First-principles data

Formula  Space group  System  experiment  Theory  Remark  Top optical phonon [cm-1]
C₂MoSi  P-4m2  -  -  RPBE  without LO-TO splitting  700
alpha-Sn  -  +1.5% (001) biaxial strain  Sn (diamond cubic (alpha-Sn), Fd-3m): highest zone-centre phonon = 198 cm⁻¹ (film, 300 K, Raman spectroscopy)  LDA  without LO-TO splitting  189
TiW₄  R-3m  -  -  PBE  without LO-TO splitting  286
Al₂Ga₂InN₅  R3m  -  -  MACE-MPA-0+D3(BJ) (machine-learned potential)  without LO-TO splitting  826
CdSe₂Zn  P3m1  pressure: 6 GPa  -  PW91  without LO-TO splitting  237
B2 LiMg  -  -  -  PET-OMat-S (machine-learned potential)  without LO-TO splitting  319
Mg2GeSiN4  Pc  -  -  MACE-MPA-0 (machine-learned potential)  without LO-TO splitting  839
cubic F₆Rb₂Si  -  uniaxial strain ∥ [001]: +0.5%  unstrained F6Rb2Si (Fm-3m): highest zone-centre phonon = 732 cm⁻¹ (powder, infrared absorption in Nujol mull)  PBE  without LO-TO splitting  686
PtSe₄Zr  P-3m1  -  -  GFN1-xTB (tight binding)  doubtful: it relaxed to a cell whose proportions differ from the given one's by over 8%; without LO-TO splitting  208
O₃PbTa  Pm-3m  -  -  PBE  without LO-TO splitting  523
Al₃O₆Y  R3  uniaxial strain ∥ [0001]: -2.4%  -  LDA  without LO-TO splitting  776
AlGaIn₂Se₆  R3  -  -  MACE-MPA-0 (machine-learned potential)  without LO-TO splitting  241
Ga₂Ge₂Te₅  Cm  -  -  PET-OMat-S (machine-learned potential)  without LO-TO splitting  184
BiLiO₂  R-3m  -  -  PBE+D3(BJ)  without LO-TO splitting  412
Al₃As₃V₂  R32  -  -  PET-OMat-S (machine-learned potential)  without LO-TO splitting  381
rutile O₂Ti  -  uniaxial strain ∥ [001]: +2%  unstrained O2Ti (rutile, P42/mnm): highest zone-centre phonon = 826 cm⁻¹ (B2g, highest Raman-active mode)  PBEsol  without LO-TO splitting  791
GeW  P-6m2  -  -  PET-OMat-S (machine-learned potential)  without LO-TO splitting  278
Al₂CoRu  P4/mmm  -2.4% (001) biaxial strain  -  SevenNet-l3i5 (machine-learned potential)  without LO-TO splitting  333
CsCl-type CsBr  Pm-3m  at 3 GPa  CsBr (Pm-3m) at ambient pressure: highest zone-centre phonon = 76.39 cm⁻¹ (measured phonon dispersion)  r2SCAN+D3(BJ)  without LO-TO splitting  105
In4SeS3  P3m1  -  -  PET-OMat-S+D3(BJ) (machine-learned potential)  without LO-TO splitting  284
zinc-blende GeSi  -  +0.8% (110) biaxial strain  Si0.5Ge0.5 (diamond-type random alloy, Fd-3m): highest zone-centre phonon = 490 cm⁻¹ (film, 300 K, Raman scattering)  PBEsol  without LO-TO splitting  403
GeSi₇  Pmm2  +1.5% [100]/[010] shear strain  -  AM05  without LO-TO splitting  502
Co₃Ni₄Sn₄  P3m1  -  -  MACE-MPA-0 (machine-learned potential)  without LO-TO splitting  260
HgIn  R-3m  -  -  r²SCAN  doubtful: the k-mesh, or the interpolation on it, may be too coarse; without LO-TO splitting  122